Compound  Symmetry  Method  V/N [A^3/atom]  experimental value
BiF6K  I4/m, no. 87  PBE0  25.3  BiF6K (P-4c2): volume = 17.33 Å³/atom (diffraction)